Calculated properties

At the r²SCAN level, rhombohedral W2RhAl3 (#166) shows an average volume per atom of 14.3 A^3/atom.

At the LDA level, 3R-moly disulfide (#160) (+3% [1-100]/[0001] shear strain) shows a theoretical energy band gap of 0.90 eV.

According to GGA-PBEsol, monoclinic BeCd2SSe2 (#8) has an E_form of -0.66 eV/atom.

At the HSE06+D3(BJ) level, C13H17F2N5O2Pt (P-1) (remark: doubtful) shows an electron effective mass of 3.33 m₀.

At the GGA-PBEsol level, trigonal Pb3SSe2 (#164) ((0001) in-plane biaxial strain of -0.75%) shows a wavenumber of the lowest-lying optical phonon at the Brillouin zone centre (negative if imaginary) of 40.58 cm^-1.

At the GGA-PBEsol level, trigonal Pb2Ge3C (#156) shows a density of electronic states g(E) within roughly 0.2 eV on either side of the Fermi level of 0.204 states/eV per atom, an isotropic shear modulus μ (Hill approximation) of 24.91 GPa, a Hill-averaged Young's modulus of 65.02 GPa, a C11 of 92.46 GPa, a C12 of 37.14 GPa and a C13 of 34.77 GPa.

At the GGA-PBEsol level, tetragonal Cr6CoAl (#123) (remark: doubtful) shows a D_calc of 7.175 g cm⁻³, a nearest-neighbor distance averaged over all atoms of 2.447 Å, an a-axis length of 4.002 Å, a c-axis lattice parameter of 5.748 Å and an average distance from the Cr site to the atoms in its nearest-neighbour shell of 2.611 Å.

According to GGA-PBEsol, tetragonal Na2MnSnSe4 (#82) has a theoretical energy band gap of 0.78 eV.

At the EV93 level, 9R-zinc monosulfide (#160) shows a theoretical energy band gap of 2.82 eV. As measured, ZnS (phase not stated) has a band gap of 3.8 eV (298 K).

At the r²SCAN level, orthorhombic HfMnCoPt (#47) (remark: doubtful: it relaxed to a cell whose proportions differ from the given one's by over 8%) shows a compression modulus of 161 GPa.

According to r²SCAN, monoclinic RhCuF6 (#12) (C2/m-type order, 33% pairs of dissimilar atoms) (remark: doubtful: it includes the strain energy of another functional's geometry) has a total energy with respect to the C2/m configuration with 100% unlike-atom pairs of 21.36 meV atom⁻¹.

At the r²SCAN+rVV10 level, trigonal Sn2S3Se (#156) (+3% biaxial strain in (0001), no Poisson relaxation) (remark: doubtful) shows a hole conductivity effective mass (directional harmonic mean) of 0.557 m₀.

According to r²SCAN, cubic BaPdZn3 (#221) has a compression modulus of 60 GPa.

At the evGW@r²SCAN level, tetragonal MgLi2SnS4 (#111) shows a theoretical direct gap E_g,dir of 4.277 eV.

According to r²SCAN+SOC, In3GaN3Sb (Amm2) has an average volume per atom of 18.6 A^3/atom.

According to PET-OMat-S (machine-learned potential), CsCl-type CoFe has an average volume per atom of 11.5 A^3/atom. Measurements on CoFe (Pm-3m) find a volume of 11.66 Å³/atom (diffraction).